Calculations on the Ru_Fe defect in Mo2FeB2 (#127) (1-in-6 replacement) with DFT (PBEsol) yield a lattice constant a of 5.732 Å, a lattice constant c of 3.144 Å, a mean distance from the doped site to its 4 nearest neighbours of 2.307 Å and a change in volume per atom of 1.255 %. With hybrid DFT (HSE06), we obtain for the Mg_Ru⁰ defect in Ca2MgRuO6 (#12) (40 atoms per supercell) (remark: doubtful: the average over energy may be far from the value at the Fermi level itself, and can even change the other way) a density of states within about 0.4 eV of the Fermi level of 0.078 states/eV per atom and a spin polarisation near the Fermi level of 95.85 %. With HSE12s, we obtain for the V5Cr3(110) surface (#123) (slab thickness = 8.2 Å) a calculated band gap of 0.00 eV. With DFT (PBEsol), we obtain for NbMnPt14 (P4/mmm) a density of states within about 0.4 eV of the Fermi level of 1.022 states/eV per atom, a spin polarisation near the Fermi level of 9.19 % and a largest spin moment on one atom of 3.693 μB. Calculations on the As_Sn defect (site 2 of 4) in La3Ru2Sn7 (#10) (1-in-14 replacement) with DFT (r2SCAN) yield a density of states within about 0.4 eV of the Fermi level of 0.587 states/eV per atom. Calculations on the V_F⁰ defect (site 2 of 4) in GaF3 (#63) (24 atoms per supercell) with OFR2 yield a net spin moment of the cell of 1 μB and a largest spin moment on one atom of 0.165 μB. Calculations on the Te_Co⁰ defect in CoTeBr (#59) (24-atom simulation cell, with respect to the elemental phases) with SevenNet-l3i5 (machine-learned potential) (remark: doubtful: it includes the strain energy of another functional's geometry) yield a defect formation energy of 0.48 eV. Calculations on the Ca_Sr defect in ordered Ba0.5Sr0.5Al2 (#216) (1-in-4 replacement) with DFT (r2SCAN) yield a density of states within about 0.4 eV of the Fermi level of 0.477 states/eV per atom. Calculations on the V_Se⁰ defect (site 1 of 5) in ordered InGaSe2.5Te0.5 (#1) (30-atom simulation cell, with respect to the elemental phases) with rVV10 yield a defect formation energy of 0.64 eV. Calculations on the (001) surface of Rh4InSn6 (I-42m) (14.5 Å film) with hybrid DFT (HSE06) (remark: doubtful) yield a density of states within about 0.2 eV of the Fermi level of 0.284 states/eV per atom. Calculations on the V_N⁰ defect (site 2 of 3) in Ti3Hf2C2N3 (#44) (50 atoms per supercell) with HSE12 yield a density of states within about 0.4 eV of the Fermi level of 0.243 states/eV per atom. Calculations on black P (Cmce) with vdW-DF2 yield a volume of 22.7 Å³/atom. Experimentally, it has a volume of 19.03 Å³/atom (293 K, diffraction).